Calculated properties

crystal, symmetry, case, method, remark, result, lab value
(11-20) ordered Sc2In0.5Ga0.5 surface, P-6m2, film 7.4 angstroms in thickness, DFT (PBE), -, mean nearest-neighbor separation 2.931 Å; slab thickness d between the centres of the outermost atoms 5.249 Å; shortest interatomic contact 2.758 Å, -
hcp ruthenium, P6_3/mmc, -, DFT (PBE), -, lattice parameter a 2.721 Å; unit cell dimension c 4.298 Å, "a = 2.706, c = 4.28 Å (powder, 293 K, X-ray diffraction)"
(0 1 0) ordered ZnS0.5Se0.5 surface, Pmc2_1, film 13.4 angstroms in thickness, DFT (PBEsol), -, mean nearest-neighbor separation 2.339 Å; slab thickness d between the centres of the outermost atoms 11.61 Å; shortest interatomic contact 2.304 Å, -
(10-10) LuSc2N3 surface, P-3m1, film 11.2 angstroms in thickness, DFT (PBEsol), -, γ_surf 3.40 J m⁻², -
ordered Hf0.75Zr0.25NbN2, P-6m2, -, PET-MAD-S 1.6 (machine-learned potential), -, shear modulus (VRH average) 179.7 GPa; Hill Young's modulus E_H 430.6 GPa; single-crystal elastic constant C11 485.6 GPa; single-crystal elastic constant C12 140.2 GPa; single-crystal elastic constant C13 83.79 GPa; single-crystal elastic constant C33 553.1 GPa, -
(11-20) Cs2GeCS surface, P-6m2, film 3.6 angstroms in thickness, DFT (PBEsol), "doubtful: the cells may differ in a second way, such as a distortion that only some of them made, so their differences needn't come from the stated change", electronic DOS in a window of about ±0.2 eV centered on the Fermi energy 1.398 states/eV per atom, -
Be5Hf, P6/mmm, -, r2SCAN meta-GGA, -, V/N 10.1 Å3/atom, -
(1 1 0) chalcopyrite silver indium telluride surface, -, film 4.5 angstroms in thickness, HSE06@PBE, -, computed E_gap 2.37 eV, bulk AgInTe2 (I-42d): band gap 0.96 eV
(11-20) CeNiAs surface, P6_3/mmc, film 4.0 angstroms in thickness, DFT (PBEsol), -, mean nearest-neighbor separation 2.462 Å; slab thickness d between the centres of the outermost atoms 2.497 Å; shortest interatomic contact 2.336 Å, -
ordered Sn0.2Si0.3Ge0.5, Cm, "neutral V_Sn, 30-atom supercell, referenced to the pure elements", DFT (PBEsol), doubtful, defect formation enthalpy ΔH_f 2.24 eV, -
ordered Mg0.2Zn0.8S, Imm2, -, DFT (PBEsol), -, V/N 19.8 Å3/atom, -
ordered Ge0.8Si0.2, R-3m, "P_Si, site fraction 1/14", r2SCAN meta-GGA, doubtful, substitution energy 0.61 eV, -
(11-20) Sb2InP3 surface, P-6m2, film 9.2 angstroms in thickness, r2SCAN+D3(BJ), -, vacuum work function 4.42 eV, -
(0 0 1) CrB-type strontium monosilicide surface, -, film 16.2 angstroms in thickness, PBE+rVV10L, doubtful: it includes the strain energy of another functional's geometry, γ_surf 0.72 J m⁻², -
rock-salt NaCl, Fm-3m, -, DFT (PBEsol), -, K_0 27 GPa, bulk modulus 24 GPa (300 K)
V2MnFe, P4/mmm, -, DFT (PBEsol), without LO-TO splitting, highest-frequency Γ mode without LO–TO splitting 344 cm-1, -
NiAgCu2, P-3m1, -, DFT (PBE), -, lattice parameter a 2.671 Å; unit cell dimension c 8.565 Å; ρ 9.214 g/cm^3; mean nearest-neighbor separation 2.547 Å; shortest interatomic contact 2.506 Å, -
TiWO5, Pmc2_1, "Hf_Ti, site fraction 1/4", HSEsol, -, computed widest gap in the density of states around E_F 3.589 eV; computed gap between the highest occupied and lowest unoccupied levels 3.589 eV, -
potassium tetrachloroaurate(III) (KAuCl4), I4/mcm, "(1 0 0) face, film 10.6 angstroms in thickness", PW91, -, valence band maximum below the vacuum level 6.84 eV, -
(1 1 0) 3C-silicon carbide surface, F-43m, H-terminated 9.2 Å slab, rSCAN, -, electron affinity χ 2.93 eV, -
MgAu2Al, P6_3/mmc, -, MACE-MPA-0 (machine-learned potential), -, single-crystal elastic constant C44 29.51 GPa, -
ordered Ta0.8Nb0.2N, P-6m2, "neutral H_i, 40 atoms/cell", DFT (PBEsol), "doubtful: the average over energy may be far from the value at the Fermi level itself, and can even change the other way", electronic DOS in a window of about ±0.4 eV centered on the Fermi energy 0.070 states/eV per atom, -
Ga3Te2Se, -, "Sb_Te (site 4 of 4) in a sheet, 25% Sb-doped", DFT (PBEsol), -, lattice parameter a 3.918 Å; length of lattice vector b 22.53 Å; thickness between the outermost atoms 5.541 Å; average distance from the impurity site to the 3 nearest atoms 2.660 Å; relative change in area per atom -3.190 %, -
Ag5AuIn2, C222, -, DFT (PBEsol), -, ρ 11.30 g/cm^3; mean nearest-neighbor separation 2.908 Å; lattice parameter a 5.815 Å; length of lattice vector b 8.370 Å; unit cell dimension c 5.833 Å; average bond length from Au to its 12 closest atoms 2.928 Å, -